Task: estimate the PBE result for W2Fe4ZnSn (R-3m) (spins alternating (10-10) planes).
Answer: D(E) averaged from about 0.4 eV below to about 0.4 eV above EF 0.629 states/eV per atom, largest local magnetic moment (spin contribution) 1.060 μ_B and energy relative to the ferromagnetically initialized state 7.40 meV per Fe atom

Q: What does PET-OMat-S (machine-learned potential) give for cubic PdS2?
A: The volume per atom is 17.6 Å³/atom.
In the lab, PdS2 (Pbca) shows a volume of 18.99 Å³/atom (diffraction).

Q: What does PBE give for orthorhombic Ru5Ir3Ag2 (No. 65)?
A: The volume per atom is 14.7 Å³/atom.

Task: estimate the PBE result for orthorhombic CaSrTi2O6 (No. 38) (-3% biaxial strain in the (001) plane).
Answer: effective mass of electrons 0.63 mₑ

Task: estimate the PBEsol result for cubic CaF2 (No. 225) (+2% biaxial strain in the (001) plane).
Answer: calculated smallest valence-to-conduction band gap at the same k-point 6.871 eV
As measured, unstrained CaF2 (Fm-3m) has a smallest direct gap of 12.1 eV (far-UV reflectance).

Task: estimate the PBEsol result for orthorhombic PbZnSeTe (No. 69).
Answer: a-axis length 7.577 Å, b 8.445 Å, unit-cell edge length c 13.56 Å, mass per unit volume 7.335 g cm⁻³, average nearest-neighbour interatomic distance 2.830 Å and shortest Pb–neighbor distance in the first coordination shell 2.790 Å

Q: What does PBE give for glaserite-type K3NaCr2O8 (at 4.5 GPa)?
A: The volume per atom is 14.8 Å³/atom.
In the lab, K3NaCr2O8 (P-3m1) at ambient pressure shows a volume of 15.96 Å³/atom (diffraction).

Q: What does r²SCAN give for rhombohedral La2TiBiO6 (No. 146) (at 4 GPa)?
A: The net magnetic moment μ is 0.10 μB/atom.

Q: What does PBE give for NaBaTiBiO6 (F-43m) (+1% uniaxial strain along [001])?
A: The volume per atom is 13.8 Å³/atom.

Task: estimate the optB88-vdW result for GeSi3O8 (C2) (-0.5% uniaxial strain along [010]).
Answer: effective mass of electrons 0.57 mₑ

Q: What does MS2 give for hexagonal WSeTe (No. 187)?
A: The calculated smallest valence-to-conduction band gap at the same k-point is 0.726 eV.

Q: What does revTPSS give for β-Cu2P2O7 (remark: not the ground state)?
A: The net magnetic moment μ is 0.18 μB/atom.

Q: What does LDA give for orthorhombic HfTiSi2 (No. 26) (+1.5% biaxial strain in the (001) plane)?
A: The D(E) averaged from about 0.4 eV below to about 0.4 eV above EF is 0.355 states/eV per atom, the E_strain is 6.193 meV atom⁻¹ and the average in-plane normal stress (+ tensile, − compressive) is 4.316 GPa.

Task: estimate the PBE result for rhombohedral BiMnO3 (No. 146) (remark: not the ground state).
Answer: volume per atom 12.7 Å³/atom

Q: What does PBEsol give for orthorhombic Pt2In3Al (No. 65) (-4.5% biaxial strain in the (001) plane) (remark: doubtful)?
A: The E_strain is 46.91 meV atom⁻¹.

Task: estimate the PET-MAD-S 1.6 (machine-learned potential) result for orthorhombic TaMo (No. 65) (+3.6% shear strain between [100] and [010]).
Answer: E_strain 3.467 meV atom⁻¹ and stress in shear 1.907 GPa

Q: What does PBE give for hexagonal In2GaAlO6 (No. 187) (-0.8% uniaxial strain along [0001])?
A: The volume per atom is 11.6 Å³/atom.

Task: estimate the WC result for orthorhombic ZrSiO4 (No. 65) (on the lattice of ZrGeO4).
Answer: orientationally averaged effective hole mass (harmonic average) 1.750 mₑ

Task: estimate the HSE06 result for InGaSc2N4 (P3m1) (P3m1 order with 10% unlike pairs) (remark: doubtful: it includes the strain energy of another functional's geometry).
Answer: configurational energy relative to the ordered P3m1 structure containing 20% unlike pairs -7.700 meV atom⁻¹

Task: estimate the SevenNet-0 (machine-learned potential) result for cubic InTe (No. 225) (+1% biaxial strain in the (001) plane) (remark: without LO-TO splitting).
Answer: ω_max(Γ) 57 1/cm

Q: What does MACE-MPA-0 (machine-learned potential) give for HfGeSi2O8 (P2)?
A: The volume per atom is 10.5 Å³/atom.

Task: estimate the LDA result for hexagonal close-packed Tm (+1.5% biaxial strain in the (0001) plane).
Answer: largest local magnetic moment (spin contribution) 1.175 μ_B, E_strain 2.790 meV atom⁻¹ and average in-plane normal stress (+ tensile, − compressive) 1.142 GPa
When unstrained Tm (hexagonal, P63/mmc) is measured, the ordered moment is 7 μB (for Tm, neutron diffraction).

Q: What does PBEsol give for hexagonal MnIn2TiO6 (No. 187) (on the lattice of CoIn2TiO6)?
A: The net magnetic moment μ is 0.35 μB/atom.

Task: estimate the LDA result for α-NaS (+3% uniaxial strain along [11-20]) (remark: doubtful: it includes the strain energy of another functional's geometry).
Answer: E_strain 5.798 meV atom⁻¹